DFT results

AgScSe2 (P-3m1) by r²SCAN -> Ag 4d orbital occupancy per atom 9.9, silver 4d band centre (filled states only, valence band top at zero) -3.58 eV, Sc 3d orbital occupancy per atom 1.7, Se 4p orbital occupancy per atom 4.8, selenium 4p band centre (filled states only, valence band top at zero) -2.92 eV
Mg14CoMnO16 (P4/mmm) by r²SCAN+U -> shortest Mg–O distance 2.05 Å, shortest Co–O distance 2.11 Å, shortest Mn–O distance 2.11 Å
Tl3PrY2Te6 (C2/m) by r²SCAN+rVV10 shifted to the HSE06 gap (remark: 4f levels left out) -> computed E_onset − Eg 1.28 eV, absorption threshold for vertical transitions at α = 10 μm⁻¹ 2.77 eV, coefficient of direct absorption for 589 nm light 0.12 per μm, ideal solar conversion efficiency of a 0.5 micron thick PV cell without phonon-assisted absorption 6.2 %
CuMgGeO4 (Imma) by r²SCAN+U -> magnetic moment per atom 0.00 Bohr magnetons per atom
LiHoW2O8 (P2/c) by r²SCAN -> elastic stiffness C11 204 GPa, elastic stiffness C12 63.2 GPa, elastic stiffness C13 82.6 GPa, elastic stiffness C22 120 GPa, elastic stiffness C23 66.2 GPa, elastic stiffness C33 200 GPa
Rb2TaBr6 (Fm-3m) by r²SCAN+rVV10 -> shortest Ta–Br distance 2.57 Å, shortest Rb–Br distance 3.71 Å
LiRuCl6 (C2/m) by r²SCAN+rVV10 -> electron effective mass m* 3.70 mₑ
Zr2Ti3Ni4 (P2_1/c) by r²SCAN -> electric field gradient Vzz at Zr -2.16 ×10²¹ V/m², EFG asymmetry parameter η at the Zr site 0.51, magnitude of the Zr quadrupole coupling constant 9.17 MHz, highest Zr NQR frequency 2.63 MHz
LiVHP2O7 (P-1) by r²SCAN+U -> shortest H–O distance 1.03 Å, shortest P–O distance 1.49 Å, shortest Li–O distance 1.97 Å, shortest V–O distance 2.10 Å
Cu4AgSn (F-43m) by r²SCAN -> Sn 5p orbital occupancy per atom 3.2, Sn 5p-band center vs. EF (occupied states) -3.80 eV
C4H9O3ReS (P2_12_12_1) by r²SCAN+rVV10 shifted to the HSE06 gap -> refractive index at 589 nm for light polarized along a 1.89, real part of the refractive index for E ∥ b at 589 nm 1.85, refractive index at 589 nm for light polarized along c 2.02
ordered SrHf0.5Zr0.5As2 (P2/m) by r²SCAN -> ratio of absorption cross-section to particle volume for a small sphere suspended in water at wavelengths of 400 to 700 nm 16 μm²/μm³, ratio of absorption cross-section to particle volume for a small sphere suspended in water at wavelengths of 700 to 1350 nm 4.2 μm²/μm³
La2AgIn3 (P3m1) by r²SCAN -> mean Bader charge on lanthanum atoms 1.40 e, mean Bader charge on silver atoms -0.87 e, mean Bader charge on indium atoms -0.64 e
RbWO(P2O7) (P21/c) by r²SCAN+U -> electron effective mass along a direction 16° from [100] 6.5 mₑ, electron effective mass me* along the b direction 18 mₑ, effective electron mass at 16° to the ab-plane normal 23 mₑ
Y3Pd8Ag (R3m) by r²SCAN -> bare conduction-electron plasma energy Ep 3.30 eV, lowest principal unscreened plasma frequency 3.07 eV, lowest plasmon energy 9.15 eV, fraction of incident sunlight absorbed by an opaque specimen 40 %, fraction of daylight transmitted by a 10-nm-thick film 21 %, bandwidth of hyperbolic dispersion 0.00 eV
BaNi5Si2 (Immm) by r²SCAN -> ε2^inter(3 eV) 11, ε2^inter(5 eV) 4.8
CdAtBr (P2_1/m) by HSE -> computed smallest direct gap 2.45 eV, computed band gap including spin-orbit coupling 1.65 eV, computed lowest direct bandgap including spin-orbit interaction 1.80 eV
Nb3CrMn2 (P4/mmm) by r²SCAN -> elastic stiffness C11 412 GPa, elastic stiffness C12 120 GPa, elastic stiffness C13 116 GPa, elastic stiffness C33 392 GPa, elastic stiffness C44 71.0 GPa, elastic stiffness C66 71.7 GPa
Y2Ni4Ga3Sn (P-4m2), Mössbauer signal from 119Sn nuclei by r²SCAN -> isomeric shift of Sn referred to CaSnO3 or SnO2 1.57 mm/s, quadrupole splitting ΔEQ of Sn 0.81 mm/s, electric field gradient Vzz at Sn -9.81 ×10²¹ V/m², EFG asymmetry parameter η at the Sn site 0.00
CaPt3In2 (P6/mmm) by r²SCAN -> formation energy from the elements -0.72 eV per atom
Y2V2Si2C (C2/m) by r²SCAN -> modulus of elasticity in shear 78.2 GPa, tensile modulus 193 GPa, ν 0.24, density ρ 4.86 g/cm³, incompressibility K 121 GPa, universal elastic anisotropy index 0.38
BaCu2O3 (Cmmm) by r²SCAN -> electron effective mass me* along the b direction 1.2 mₑ, electron effective mass along [100] 2.1 mₑ, c-axis electron effective mass 13 mₑ
HfZr2NbN (P4/mmm) by r²SCAN -> Hf 5d orbital occupancy per atom 2.7, Hf 5d-band center vs. EF (occupied states) -2.07 eV, Zr 4d orbital occupancy per atom 2.9, Zr 4d-band center vs. EF (occupied states) -1.92 eV, Nb 4d orbital occupancy per atom 4.3, Nb 4d-band center vs. EF (occupied states) -1.27 eV
AuSbAs2 (R3m) by r²SCAN -> bare conduction-electron plasma energy Ep 9.18 eV, lowest principal unscreened plasma frequency 9.07 eV, lowest plasmon energy 16.76 eV, LSPR quality factor −ε′/ε″ (λ = 633 nm) 2.0, fraction of incident sunlight absorbed by an opaque specimen 12 %, fraction of daylight transmitted by a 10-nm-thick film 13 %
C6H9N3O5S (Cc) by r²SCAN+rVV10 -> cell volume per atom 9.6 A^3/atom; vs experimental value: volume 10.01 Å³/atom (293 K, diffraction)
Y3CuGe3 (C2/m) by r²SCAN -> shortest Cu–Ge distance 2.47 Å, Ge–Ge nearest-neighbor distance 2.67 Å, shortest Y–Ge distance 2.93 Å
NiAuSe2 (R-3m) by r²SCAN -> bare plasma frequency ωpl 2.74 eV, root-mean-square Fermi velocity 4.55 ×10⁵ m/s, resistivity–mean free path product (ρλ) 32.0 ×10⁻¹⁶ Ω m², ħω_p,min 1.17 eV, max. plasma freq. 3.25 eV, ρλ product along the best axis 23.3 ×10⁻¹⁶ Ω m²
Ca2AuSn3 (Fmmm) by r²SCAN -> ρ × λ (worst axis) 70.5 ×10⁻¹⁶ Ω m²
Cu7Zn2Ga2 (Imm2) by r²SCAN -> cell volume per atom 12.8 A^3/atom
C4H4N8O2 (P2_1/c) by r²SCAN+rVV10 -> C 2p orbital occupancy per atom 2.1, carbon 2p band centre (filled states only, valence band top at zero) -6.21 eV, H 1s orbital occupancy per atom 0.6, hydrogen 1s band centre (filled states only, valence band top at zero) -7.78 eV, O 2p orbital occupancy per atom 4.7, oxygen 2p band centre (filled states only, valence band top at zero) -3.34 eV
Co2TiSn (P6_3/mmc) by r²SCAN -> bare plasma frequency ωpl 1.84 eV, root-mean-square Fermi velocity 3.02 ×10⁵ m/s, resistivity–mean free path product (ρλ) 46.0 ×10⁻¹⁶ Ω m², ħω_p,min 1.71 eV, max. plasma freq. 2.08 eV, ρλ product along the best axis 37.4 ×10⁻¹⁶ Ω m²
Sr2Pd3AuGa4 (P-4m2) by r²SCAN -> DOS at EF 0.48 per eV per atom